DFT results

PET-OMAD-S (machine-learned potential) run on TaCu₃Se₄ (space group P4̄3m) finished: volume = 21.2 Å³/atom
MACE-MPA-0 (machine-learned potential) run on Zr₂CO (space group P4/mmm) finished: volume = 12.6 Å³/atom
r²SCAN run on BaSr2ZnTe4 (space group P2/m) finished: volume = 36.8 Å³/atom
MACE-MPA-0 (machine-learned potential) run on CuKO (space group I4/mmm) finished: volume = 20.6 Å³/atom; vs measured: volume = 19.82 Å³/atom (diffraction)
HSE run on AuAg₃CsRbAs₂ (space group Cm) finished: volume = 35.4 Å³/atom
OFR2 run on La2Al3Ga (space group Pmm2) finished: volume = 24.5 Å³/atom
LAK run on full-Heusler Ru₂VSi, at 10 GPa (remark: not the ground state) finished: volume = 12.8 Å³/atom
r²SCAN run on AlGa₂B₂Sb₅ (space group R3m) finished: volume = 24.6 Å³/atom
r²SCAN run on SnAg₂MgTe₄ (space group P4̄2m) finished: volume = 33.6 Å³/atom
GGA-PBEsol run on ordered Ga₀.₈Al₀.₂P (space group Imm2) finished: volume = 20.2 Å³/atom
mBEEF run on Sr₃OS₂ (space group P3̄m1) finished: volume = 24.3 Å³/atom
LDA run on MnSi₂ (space group P6₄22) finished: volume = 11.3 Å³/atom